Simulation summary

crystal & space group & system & theory & remark & result & experiment \\
\hline
MnCo5Al4 & R-3m & (11-20) surface & r2SCAN meta-GGA & - & γ_surf 2.4 J/m^2 & - \\
Bi3ScO6(11-20) & R-3, No. 148 & - & r2SCAN+rVV10 & - & γ_surf 0.5 J/m^2 & - \\
Zn2V3O8 & P63mc, No. 186 & - & r2SCAN+U & - & E_form -2.2 eV per atom & - \\
SmTiO3Cl & C2/m & - & Boltzmann equation in r2SCAN & - & relative coherence contribution to the lattice thermal conductivity at 300 K (BTE, r2SCAN) 15.38 %; max/min LTC anisotropy at 300 K (DFT-r2SCAN + BTE) 3.00; smallest eigenvalue of the κL tensor at 300 K (r2SCAN-BTE) 1.38 W/m·K; mean relative spectral width of the phonon modes at 300 K from Boltzmann transport theory at the r²SCAN level 4.64 %; direction-averaged lattice contribution to the thermal conductivity at 300 K from Boltzmann transport theory at the r2SCAN level 2.74 W/m·K; average lattice thermal conductivity at 300 K for a grain size of 20 nm (r2SCAN) 1.77 W/m·K & - \\
RhAsS & P213, No. 198 & - & a photodiode's simulation (drift-diffusion, with HSE06's gap and AMSET on r2SCAN's bands) & for evenly absorbed light, since the calculation absorbs none & photodiode f_3dB 3.31 GHz; saturation current density J_sat 928.5 A/cm² & - \\
WZ InP & - & - & a calculation of effective masses (r2SCAN on HSE06's structure, without spin-orbit coupling) & - & abs(Ec↑ − Ec↓) 0.00 eV; energy of the next band above the CBM at the same k-point, relative to the CBM 0.41 eV; smallest separation ΔE_min to the next band for near-edge hole states 0.00 eV; mh* along the lightest direction 0.65 m_0; mh* along the heaviest direction 0.98 m_0; magnitude of the exchange splitting of the valence band edge 0.00 eV & InP (P63mc): hole mass 0.25 m_e (nanostructure, in the basal plane, magneto-photoluminescence up to 29 T) \\
Bi4InSe7 & R-3m & gap: own, wavelength: 193, period: 100, width: 30, height: 150 & Meep, on r2SCAN+rVV10 & - & wire grid polarizer contrast ratio at 193 nm 6.7 dB; WGP transmission T (λ = 193 nm) 20 % & - \\
stannite Cu2CdSiTe4 & I-42m, No. 121 & - & r2SCAN+rVV10 & - & max. principal κL (300 K, BTE, r2SCAN) 5.44 W/m·K & - \\
CaScPd2 & P4/mmm & - & r2SCAN meta-GGA & - & E_form -0.8 eV per atom & - \\
Ba2SrMoO6 & P21/c, No. 14 & - & r2SCAN meta-GGA & - & E_form -2.9 eV per atom & - \\
Hf4NbN5 & I4/m, No. 87 & - & r2SCAN meta-GGA & - & atomic volume 11 A^3/atom & - \\
HfTiInN & P-3m1, No. 164 & - & r2SCAN meta-GGA & - & net magnetic moment μ 0.0 μB/atom & - \\
Ta2NbMoTe8 & Pm & - & r2SCAN meta-GGA & - & ratio of the second-largest to the largest principal plasma energy 0.47; solar absorption efficiency of a flat surface 57 %; −ε1/ε2 at 1550 nm 0.00; spectral reflectance at 1550 nm 51 %; reflectance difference between polarizations at 1550 nm 22 points & - \\
alpha-NaMnO2 & C2/m, No. 12 & temperature: 300 & Boltzmann equation in the hybrid HSE06 & - & HSE06 average phonon linewidth-to-frequency ratio at 300 K 2.8 %; off-diagonal fraction κOD/κL at 300 K from phonon Boltzmann transport at the HSE06 level 2.15 % & - \\
AuCu3-type NpPd3 & - & - & r2SCAN, with independent particles & - & optical constant k of the film at 365 nm 3.33; index of refraction of the film at 365 nm 3.30 & - \\
Na2Cu2HfS4 & C2/m, No. 12 & - & HSE06 hybrid DFT & - & calculated smallest direct band-gap energy Eg,dir 1.06 eV; calculated fundamental gap including spin–orbit effects 1.06 eV; D_calc 4.75 g/cm^3; energy relative to competing phases 9 meV per atom & - \\